| compound | symmetry | functional | remark | result | measured |
|---|---|---|---|---|---|
| CuBO₂ | I-42d | r²SCAN | - | VB1–VB2 splitting at the VBM 0.20 eV; minimum same-k energy spacing from the lowest conduction band to the next near the conduction band minimum 3.24 eV; closest approach in energy of the top valence band to the next lower band around the VBM 0.00 eV | - |
| ordered In₀.₂Al₀.₈P | I-4 | HSE06 | - | calculated band-gap energy 2.4 eV | - |
| Al2Si3C3N2 | R3m | r²SCAN | - | E_f -0.8 eV/atom | - |
| Au₄O₅S | P-4 | r²SCAN | - | atomic volume 20 Å3/atom | - |
| ZrI2 | R3m | r2SCAN+rVV10 | - | electron effective mass in the lightest direction 0.516 mₑ; heaviest principal electron mass 0.634 mₑ; electron density-of-states effective mass 1.903 mₑ; energy separation to the next conduction band at the CBM 1.11 eV; hole effective mass in the lightest direction 0.413 mₑ; effective hole mass mh* along the direction of largest mass 41.474 mₑ | - |
| CuCsO | Cmcm | r²SCAN | - | electron effective mass m* 0.98 mₑ | - |
| sodium aluminum hexafluoride | R3 | r²SCAN | - | E_f -3.4 eV/atom | Na3AlF6 (P21/c): formation enthalpy = -3312 kJ/mol (298 K, Kubaschewski's thermochemical tables) |
| Hg₅Cl₄ | C2/m | r2SCAN+rVV10 | - | ρ_calc 7.94 g/cm3; E_hull (compound itself excluded from the hull) 13 meV per atom; cohesion energy 1.64 eV/atom | - |
| AlGa₅Mg₂Li₂ | P4/mmm | PBEsol | - | net spin moment 0.0 Bohr magnetons per atom | - |
| Rh₂MgLu | Fm-3m | r2SCAN+rVV10 | - | solar absorptance of a flat surface 38 %; −ε1/ε2 at 633 nm 0.70; 633 nm reflectivity 59 %; visible light transmittance of a film 10 nm thick 35 %; polarization contrast in reflectance at 633 nm 0 points; avg. imaginary dielectric constant from band-to-band transitions (800–2500 nm) 32.2 | - |
| RhHg₃Se₂F₅ | Cm | r²SCAN | - | net spin moment 0.0 Bohr magnetons per atom | - |
| ZnPdZr₄ | I422 | r²SCAN | - | atomic volume 20 Å3/atom | - |
| Ti2OsC | I4mm | r²SCAN | - | E_f -0.8 eV/atom | - |
| Al₂SrTe₄ | I422 | r2SCAN+rVV10 with independent particles and HSE06's gap, where absorption reaches 1 per μm | by direct transitions alone, 0.95 eV above the indirect gap | absorption onset (α = 1 μm⁻¹) 3.10 eV | - |
| Bi₂RbBr₇ | P-1 | r2SCAN+rVV10 | - | atomic volume 35 Å3/atom | - |
| gallium monosulfide | C2/m | r2SCAN+rVV10 | - | electron density-of-states effective mass 0.36 mₑ; electron effective mass in the lightest direction 0.29 mₑ; heaviest principal electron mass 0.48 mₑ; energy separation to the next conduction band at the CBM 0.67 eV; hole DOS mass 0.99 mₑ; hole effective mass in the lightest direction 0.15 mₑ | - |